Simulation summary

trigonal CaRh2O6 in P-31m; r2SCAN (remark: doubtful); bulk modulus 110 GPa
Pb2MgS3 in P-3m1; PET-OMat-S (machine-learned potential); bulk modulus 57 GPa
cubic PdSnSb in F-43m; PET-OMat-S (machine-learned potential); bulk modulus 82 GPa
cubic Zn3Te2Cl2 in I2_13; PBEsol; bulk modulus 28 GPa
monoclinic Mg3Zn3S2Te2Se2 in Cm; PET-MAD-S 1.6 (machine-learned potential); bulk modulus 50 GPa
KTlInNbTe4 in I222; PBEsol; bulk modulus 18 GPa
tetragonal PtCo2Si2 in P4/mbm; MACE-MPA-0 (machine-learned potential); bulk modulus 234 GPa
hexagonal TiNiSi in P-62m; MACE-MPA-0 (machine-learned potential); bulk modulus 165 GPa
rhombohedral Hg2Zn3S3Se2 in R3m; Stillinger-Weber (force field); bulk modulus 75 GPa
tetragonal AgHg2GaSe4 in I-42m; PET-OMAD-S (machine-learned potential); bulk modulus 53 GPa
rhombohedral CaLaAsSe in R3m; PET-OMAD-S (machine-learned potential); bulk modulus 51 GPa
NbO-type WN; r2SCAN; bulk modulus 374 GPa [lab value: WN (P-6m2): bulk modulus = 342 GPa (powder, hydrostatic volume compression)]
tetragonal MgSc4Zr in P4/mmm; PBEsol; bulk modulus 59 GPa
trigonal CsGeSbBr6 in P312; PET-OMAD-S (machine-learned potential); bulk modulus 12 GPa
zircon-type YAsO4; PET-OMAD-S (machine-learned potential); bulk modulus 133 GPa [lab value: bulk modulus = 142 GPa (zircon, powder, 300 K, high-pressure XRD)]
Ti2NiPd2 in Cm; PBEsol; bulk modulus 180 GPa